DFT results

At the DFT (PBE) level, InGaAlP₃ (P3m1) (P3m1 ordered phase, 0% dissimilar pairs) shows a mean atomic volume of 22.6 Å³/atom.
According to WC, PdSnSb₂ (R3m) has a near-Fermi-level density of states (DOS, window half-width ≈ 0.2 eV) of 0.403 states/eV per atom and an avg. Fermi velocity vF of 7.106 10⁵ m/s.
According to GW (G0W0 from PBE), CsGeBrI₂ (P4/mmm) has a calculated VBM–CBM gap of 0.71 eV.
According to DFT (PBEsol), Fe2CoNi (P4/mmm) (on the lattice of Fe2CoPd) has a calculated VBM–CBM gap of 0.00 eV.
At the DFT (PBE) level, PbGe₂Se₃ (P-3m1) (+0.8% equibiaxial strain in (0001)) shows a mean atomic volume of 25.3 Å³/atom.
According to MACE-MPA-0 (machine-learned potential), NbPO₅ (P4/nmm) has a mean atomic volume of 12.8 Å³/atom. In experiments on NbPO5 (P4/n), the volume is 11.97 Å³/atom (298 K, diffraction).
According to PBE+D3(BJ), beta-InSe (-0.8% equibiaxial strain in (0001)) has an out-of-plane strain normal to (0001) of 0.503 %.
At the GW (G0W0 from LDA) level, w-BN (P63mc) shows a calculated VBM–CBM gap of 7.06 eV. In experiments on BN (hexagonal, P63/mmc), the band gap is 6.4 eV (approximate).
At the MACE-MPA-0 (machine-learned potential) level, Cs₄BiTaCl₁₂ (R-3m) (remark: doubtful: it relaxed to a cell whose proportions differ from the given one's by over 8%; without LO-TO splitting) shows a highest-frequency Γ mode without LO–TO splitting of 337 cm-1.
According to PET-OMAD-S (machine-learned potential), MoCoNiSi₆ (I4mm) (-1.5% equibiaxial strain in (001)) has a mean atomic volume of 13.4 Å³/atom.
According to DFT (PBEsol), AlBi₂FeO₆ (C2/m) has an E_form of -1.67 eV per atom.
According to DFT (PBE), TaNbCN (P3m1) (+2.4% equibiaxial strain in (11-20)) has a near-Fermi-level density of states (DOS, window half-width ≈ 0.2 eV) of 0.600 states/eV per atom.